{"compound": "ZnO", "space_group": "F4̄3m, cubic", "method": "PBEsol", "density ρ [g/cm3]": 5.705, "average distance from each atom to its closest neighbor [angstrom]": 1.974, "lattice parameter along the a axis [angstrom]": 4.559, "⟨d⟩ from the O site to its 4 NNs [angstrom]": 1.974, "measured": "a = 4.47 Å (zinc-blende); ZnO (hexagonal (6mm), P63mc): density = 5.68 g/cm³ (single crystal)"}
{"compound": "Al₂CaSi₂", "space_group": "P3̄m1, trigonal", "system": "constrained to the SrAl₂Si₂ lattice", "method": "PBEsol", "remark": "doubtful", "ρ(300 K) [μΩ cm]": 66.2}
{"compound": "ordered Sn₀.₅Si₀.₅O₂", "space_group": "Cmmm, orthorhombic", "system": "constrained to the SnGeO₄ lattice", "method": "HSE06@PBE", "calculated lowest direct band-gap energy E_dir [eV]": 2.936}
{"compound": "CaC₆", "space_group": "Pm3̄m, cubic", "method": "MACE-MPA-0 (machine-learned potential)", "bulk modulus B_0 [GPa]": 271, "measured": "CaC6 (rhombohedral, R-3m): bulk modulus = 119 GPa (300 K, synchrotron x-ray diffraction in diamond-anvil cell)"}
{"compound": "GaInSc₂N₄", "space_group": "Cmmm, orthorhombic", "method": "r²SCAN", "ΔE_f [eV/atom]": -1.07}
{"compound": "InBNP", "space_group": "P3m1, trigonal", "method": "PET-OMAD-S (machine-learned potential)", "volume per atom [Å3/atom]": 13.7}
{"compound": "Na₂O", "space_group": "Fm3̄m, cubic", "method": "PET-OMAD-S (machine-learned potential)", "aggregate compressional wave velocity V_P [km s⁻¹]": 6.060, "transverse sound velocity v_t of the polycrystalline aggregate [km s⁻¹]": 3.512, "θ_D from elastic constants [K]": 479.4}
{"compound": "ordered In₀.₅Ga₀.₅N", "space_group": "P3m1, trigonal", "system": "(0001)-plane biaxial strain: +2.4%, cell clamped out of plane", "method": "GLLB-SC", "directional harmonic mean hole mass ⟨1/m_h*⟩⁻¹ [mₑ]": 0.234}
{"compound": "hexagonal CdS", "method": "Stillinger-Weber (force field)", "volume per atom [Å3/atom]": 24.8, "measured": "volume = 25.12 Å³/atom (diffraction)"}
{"compound": "RuCu", "space_group": "P-6m2", "method": "PBEsol", "remark": "without LO-TO splitting", "highest optical phonon frequency at Γ [cm^-1]": 263}
{"compound": "L12 Pd₃Lu", "method": "PBEsol", "density ρ [g/cm3]": 12.65, "average distance from each atom to its closest neighbor [angstrom]": 2.841, "lattice parameter along the a axis [angstrom]": 4.018, "⟨d⟩ from the Lu site to its 12 NNs [angstrom]": 2.841, "measured": "a = 4.036 Å (diffraction)"}
{"compound": "NaCl-type BaS", "method": "GW (G0W0@PBE)", "calculated lowest direct band-gap energy E_dir [eV]": 3.622, "measured": "smallest direct gap = 3.94 eV (NaCl structure, 2 K, at X)"}